rhombohedral TiSHCl in R3m by rev-vdW-DF2 -> cell volume per atom 14.5 Å^3/atom
monoclinic WSeS in C2/m, C2/m-ordered, unlike-pair fraction 65% by PET-OMAD-S+D3(BJ) (machine-learned potential) -> cell volume per atom 17.8 Å^3/atom
C18H4F4N4S4 in P-1, at 3 GPa by rVV10 -> cell volume per atom 10.6 Å^3/atom; vs experiment: C18H4F4N4S4 (P-1) at ambient pressure: volume = 12.15 Å³/atom (93 K, diffraction)
MnFePt3Ni3 in C2/m by SevenNet-0 (machine-learned potential) -> cell volume per atom 13.2 Å^3/atom
Hf3ZrCN2 in R3m, +1.5% uniaxial strain along [11-20] by PET-OMAD-S (machine-learned potential) -> cell volume per atom 13.5 Å^3/atom
rhombohedral In2CO in R-3m, ε_biax = -0.8% in the (0001) plane by DFT (r2SCAN) -> cell volume per atom 14.7 Å^3/atom
CdZn6Se7 in R3m, +0.75% biaxial strain in the (0001) plane by r2SCAN+D3(BJ) -> cell volume per atom 23.4 Å^3/atom
stannite HgCu2SiTe4 in I-42m by MACE-MPA-0 (machine-learned potential) -> cell volume per atom 29.1 Å^3/atom
cubic Ag7PrO12 in Im-3, +1.5% [110] uniaxial strain by DFT (PBEsol) -> cell volume per atom 12.0 Å^3/atom
tetragonal ZnPtSrAs2 in I-4m2 by DFT (PBEsol) -> cell volume per atom 20.0 Å^3/atom
In2Ga3N5 in R3m, -0.5% uniaxial strain along [11-20] by DFT (r2SCAN) -> cell volume per atom 13.1 Å^3/atom
ScTi2VO6 in R3 by SevenNet-l3i5 (machine-learned potential) -> cell volume per atom 11.1 Å^3/atom
Zn2OCl2 in Fddd, +1.5% uniaxial strain along [001] by MACE-MPA-0+D3(BJ) (machine-learned potential) -> cell volume per atom 17.1 Å^3/atom
La4Te3 in R-3m by hybrid DFT (HSE06) -> cell volume per atom 36.0 Å^3/atom
tetragonal Cd2Pb3S5 in I4/mmm, ε_biax = +0.75% in the (100) plane by DFT (r2SCAN) -> cell volume per atom 24.5 Å^3/atom
tetragonal Sr2OTe in P4/nmm, at 8 gigapascals by DFT (PBEsol) -> cell volume per atom 23.3 Å^3/atom
trigonal CuNi2Co7 in P3m1 by EAM (force field) -> cell volume per atom 11.2 Å^3/atom
tetragonal Fe5V4Ge in P4/mmm by DFT (r2SCAN) (remark: doubtful) -> cell volume per atom 12.5 Å^3/atom
SeO2 in Pmc21, -1.5% biaxial strain in the (100) plane by HSE06+D3 -> cell volume per atom 14.4 Å^3/atom; vs experiment: unstrained SeO2 (P42/mbc): volume = 14.65 Å³/atom (173 K, diffraction)
monoclinic HgAu2GeS3Se in Cm by AM05 -> cell volume per atom 23.2 Å^3/atom
orthorhombic Ge2N2O in Cmc21, -0.75% [100] uniaxial strain by DFT (PBEsol) -> cell volume per atom 13.9 Å^3/atom; vs experiment: unstrained Ge2N2O (Cmc21): volume = 13.68 Å³/atom (diffraction)
tetragonal ScLaOTe2 in P4/nmm by MACE-MPA-0 (machine-learned potential) -> cell volume per atom 26.0 Å^3/atom
Ta2C in I4/mcm by DFT (PBEsol) -> cell volume per atom 12.7 Å^3/atom; vs experiment: Ta2C (P-3m1): volume = 13.77 Å³/atom (293 K, diffraction)
rhombohedral CrHf4N5 in R-3m by BEEF-vdW -> cell volume per atom 11.1 Å^3/atom
rhombohedral PbAu3Mg4 in R-3m by DFT (r2SCAN) -> cell volume per atom 19.2 Å^3/atom
cubic AuRuSc2 in Pm-3m by DFT (r2SCAN) -> cell volume per atom 17.8 Å^3/atom
orthorhombic V2WTaSe8 in Imm2, spin polarization neglected by rVV10 -> cell volume per atom 21.2 Å^3/atom
trigonal Zn2Au2LaCd in P-3m1, +0.75% [11-20] uniaxial strain by hybrid DFT (HSE06) -> cell volume per atom 21.1 Å^3/atom
Sr3Hg2P4 in C2/m by PET-MAD-S 1.6 (machine-learned potential) -> cell volume per atom 24.7 Å^3/atom
cubic GaWBr6 in F-43m by DFT (PBEsol) -> cell volume per atom 31.1 Å^3/atom
monoclinic NbTaO5 in Pm, at 10 gigapascals by BLYP -> cell volume per atom 13.2 Å^3/atom
monoclinic Sc2O3 in C2/m by rigid-ion Morse (force field) -> cell volume per atom 12.2 Å^3/atom; vs experiment: Sc2O3 (Ia-3): volume = 11.96 Å³/atom (diffraction)